Calculated properties

With DFT-HSE06, we obtain for ZnInGaO4 (P2/m) a mean atomic volume of 12 Å³/atom.
Calculations on Ta3PdGa2C (Fd-3m) with DFT-r2SCAN yield a mean atomic volume of 14 Å³/atom.
Calculations on NaHoGe2Te4 (Pbam) with r2SCAN+rVV10 yield a mean atomic volume of 30 Å³/atom.
With DFT-r2SCAN, we obtain for AcGaN2 (Pmmn) a mean atomic volume of 15 Å³/atom.
Calculations on Ir4Sb5Te3 (R3) with DFT-r2SCAN yield a mean atomic volume of 22 Å³/atom.
Calculations on K4Co2W2N7 (P-1) with DFT-r2SCAN yield a mean atomic volume of 18 Å³/atom.
Calculations on La7Cu8GaO16 (P-1) with r2SCANh yield a mean atomic volume of 17 Å³/atom.
With DFT-r2SCAN, we obtain for Mn2FeN3 (P63/mmc) a mean atomic volume of 11 Å³/atom.
Calculations on Na22Sb7S31 (P2) with DFT-r2SCAN yield a mean atomic volume of 25 Å³/atom.
Calculations on Ag2Hg2PdF18 (P-3) with HSEsol yield a mean atomic volume of 15 Å³/atom.
Calculations on Cu2TiO3 (Fd-3m) with DFT-HSE06 yield a mean atomic volume of 13 Å³/atom.
Calculations on B3S4F (P3121) with DFT-r2SCAN yield a mean atomic volume of 28 Å³/atom.
With r2SCAN+rVV10, we obtain for Ca3Mg2As2Te2 (R-3m) a mean atomic volume of 27 Å³/atom.
Calculations on Lu2S3 (Fddd) with DFT-r2SCAN yield a mean atomic volume of 24 Å³/atom.
When SrGe4O9 (P321) is measured, the volume is 12.60 Å³/atom (293 K, diffraction). Calculations on SrGe4O9 (P321) with DFT-r2SCAN yield a mean atomic volume of 13 Å³/atom.
With r2SCAN+U, we obtain for Al2VO4 (Pmma) a mean atomic volume of 10 Å³/atom.
With r2SCANh, we obtain for Mg5Zn21Ga2Se28 (Cm) a mean atomic volume of 24 Å³/atom.
With r2SCAN+rVV10, we obtain for BaCu2TiS4 (Pbcm) a mean atomic volume of 22 Å³/atom.
With DFT-r2SCAN, we obtain for Ti2SnO6 (C2/c) a mean atomic volume of 11 Å³/atom.
With DFT-r2SCAN, we obtain for Mn2Fe3Si5 (P4/mnc) a mean atomic volume of 13 Å³/atom.
Experiment gives H2Si2O3 (R-3) a volume of 12.80 Å³/atom (29 K, diffraction). With r2SCAN+D4, we obtain for H2Si2O3 (C2) a mean atomic volume of 12 Å³/atom.
Calculations on LiNi2SbTe2 (P63/mmc) with DFT-r2SCAN yield a mean atomic volume of 20 Å³/atom.
With DFT-r2SCAN, we obtain for Ba2P (R-3m) a mean atomic volume of 50 Å³/atom.
With DFT-r2SCAN, we obtain for YSi3 (P-6m2) a mean atomic volume of 20 Å³/atom.
Calculations on Cs12Ag5BiAuTa5Te20Se4 (F222) with r2SCAN+rVV10 yield a mean atomic volume of 39 Å³/atom.
Calculations on Sr7Ag7CuHg(AsO4)8 (P1) with r2SCANh yield a mean atomic volume of 15 Å³/atom.
Calculations on La2InAlO6 (P21/c) with DFT-HSE06 yield a mean atomic volume of 12 Å³/atom.
With DFT-r2SCAN, we obtain for HfZrN2IBr (P21/m) a mean atomic volume of 21 Å³/atom.
With DFT-r2SCAN, we obtain for CaAuC3 (P-3m1) a mean atomic volume of 14 Å³/atom.
With DFT-r2SCAN, we obtain for Ga3AlO6 (P-1) a mean atomic volume of 10 Å³/atom.
With DFT-r2SCAN, we obtain for Zn19Hf3Zr16NbN40 (Cm) a mean atomic volume of 12 Å³/atom.
Experiment gives NbTe2 (C2/m) a volume of 26.20 Å³/atom (diffraction). Calculations on monoclinic NbTe2 (C2/m) with optB86b-vdW yield a mean atomic volume of 26 Å³/atom.